Calculated properties

Crystal, Symmetry, Case, Theory, Remark, Result, experimental value
Ca4CCl4, "I4/mmm, #139", -, PET-OMAD-S (machine-learned potential), -, K_0 51 GPa, -
Hf2Ti3NbN6, C2/m, +1% biaxial strain in the (001) plane, DFT (PBEsol), -, V/N 10.4 Å³/atom, -
PbSrZr2O6, "Fm-3m, #225", -, PBEsol0, -, theoretical lowest direct band-gap energy E_dir 5.317 eV, -
low quartz (SiO2), -, "(0001)-plane biaxial strain: +2%, cell clamped out of plane", DFT (PBEsol), -, theoretical energy gap 5.60 eV, "unstrained SiO2 (quartz, P3121): band gap = 9.0 eV (approximate)"
SiGe2C, P-4m2, +0.5% uniaxial strain along [100], DFT (PBEsol), -, unit cell dimension c 5.152 Å; density ρ 4.678 g/cm³; nearest-neighbor distance averaged over all atoms 2.147 Å; smallest first-neighbour distance of germanium 2.085 Å; first-shell Ge bond distance (max.) 2.331 Å; mean transverse strain ε_trans -0.123 %, -
bct Sn, "I4/mmm, #139", -, r2SCAN meta-GGA, -, V/N 27.2 Å³/atom, volume = 29.51 Å³/atom (diffraction)
Co3Pb2, "R-3m, #166", -, DFT-LDA, -, density of states within about 0.2 eV of the Fermi energy 1.478 states/eV per atom; spin polarization near the Fermi level -56.27 %; maximum atom-resolved spin moment 1.144 Bohr magnetons, -
Zr3Ga2, "P4/mbm, #127", cell parameters taken from Nb3Ga2, DFT (PBEsol), -, density of states within about 0.2 eV of the Fermi energy 0.924 states/eV per atom, -
Cd4ZnHgTe6, "Pm, #6", -, HSE06@PBE, -, theoretical lowest direct band-gap energy E_dir 1.136 eV, -
KCdSb, "P4/nmm, #129", uniaxially strained by +0.75% along [110], r²SCAN+SOC, -, V/N 32.3 Å³/atom, -
simple cubic Bi, -, -, r²SCAN+D4, -, K_0 53 GPa, "Bi (I, R-3m): bulk modulus = 31.5 GPa"
zinc-blende GaN, -, uniaxially strained by +1.5% along [001], GFN1-xTB (tight binding), -, strain energy 0.913 meV/atom; uniaxial stress (tension positive) 1.508 GPa, -
AgCrSeTe, "R3m, #160", "(0001)-plane biaxial strain: +3%, cell clamped out of plane", DFT (PBEsol), -, maximum atom-resolved spin moment 3.020 Bohr magnetons; direction-averaged in-plane stress σ_ip (positive for tension) 3.464 GPa, -
SnGe3Te4, C2/m, -1.2% uniaxial strain along [100], MACE-MPA-0 (machine-learned potential), -, V/N 28.3 Å³/atom, -
GaB2N3, "C2/m, #12", -, r²SCAN+rVV10, -, enthalpy of formation -0.82 eV per atom, -
cubic Mn3Ga, Fm-3m, +1.5% uniaxial strain along [110], DFT (PBEsol), -, net spin moment 0.01 μ_B/atom, "Mn3Ga (cubic D0_3, Fm-3m): saturation moment per atom = 0.133 μB (film, 300 K, on V-buffered MgO, possible atomic disorder)"
In2GaPSb2, "P3m1, #156", -, DFT-LDA, -, theoretical energy gap 0.00 eV, -
LiAuSn2, "P-3m1, #164", uniaxially strained by -1.5% along [0001], r2SCAN meta-GGA, -, V/N 22.4 Å³/atom, -
GeO, "P4/nmm, #129", P = 1 GPa, DFT-LDA, without LO-TO splitting, top zone-centre optical mode 526 cm^-1, -
CdPbSSe, Pmm2, on the lattice of CdHgSSe, LAK, -, theoretical lowest direct band-gap energy E_dir 1.720 eV, -
CSi2O6, "C222, #21", -, DFT (PBEsol), without LO-TO splitting, top zone-centre optical mode 1263 cm^-1, -
SnGe6Pb, "Pm, #6", +1% equibiaxial strain in (100), DFT (PBE), -, a 7.380 Å; unit cell dimension b 4.310 Å; unit cell dimension c 7.526 Å; density ρ 5.612 g/cm³; nearest-neighbor distance averaged over all atoms 2.569 Å; smallest first-neighbour distance of lead 2.710 Å, -
Zn5S4Se, "I-4m2, #119", -, r2SCAN meta-GGA, -, V/N 20.1 Å³/atom, -
SrIn2As2, "P63/mmc, #194", uniaxially strained by -3.6% along [11-20], DFT (PBEsol), -, frequency of the lowest Γ-point optical mode (negative values denote imaginary frequencies) 29.50 cm^-1, -
LiIn3As2Se2, "P-4m2, #115", -, PET-OMAD-S (machine-learned potential), without LO-TO splitting, top zone-centre optical mode 344 cm^-1, -
CrAu4, "I4/m, #87", uniaxially strained by -0.5% along [100], DFT (PBEsol), -, density of states within about 0.2 eV of the Fermi energy 0.514 states/eV per atom; spin polarization near the Fermi level 30.59 %; maximum atom-resolved spin moment 3.574 Bohr magnetons, "unstrained CrAu4 (Au4X structure, I4/m): ordered moment = 3.2 μB (for Cr, literature magnetic measurement)"
Zr5AuSn3, "P63/mcm, #193", -, r2SCAN meta-GGA, -, density of states within about 0.4 eV of the Fermi energy 0.726 states/eV per atom, -
BaCaSn2O6, "Pm, #6", -, rigid-ion Morse (force field), doubtful, frequency of the lowest Γ-point optical mode (negative values denote imaginary frequencies) 17.64 cm^-1, -
SiGe3, "P3m1, #156", "(0001)-plane biaxial strain: +1.5%, cell clamped out of plane", Tersoff (force field), -, strain energy 6.162 meV/atom; direction-averaged in-plane stress σ_ip (positive for tension) 2.906 GPa, -
MgLa2BiO6, "R-3, #148", -, DFT (PBEsol), -, V/N 14.0 Å³/atom, -
Zn2SeTe, R3m, "+1.5% biaxial strain in the (0001) plane, other dimensions held", HSE06@PBE, -, theoretical lowest direct band-gap energy E_dir 1.359 eV, "unstrained ZnSe0.5Te0.5 (alloy, F-43m): band gap = 2.3 eV"
ZnGeN2, "Ima2, #46", -, DFT-LDA, doubtful: it includes the strain energy of another functional's geometry, enthalpy of formation 0.02 eV per atom, -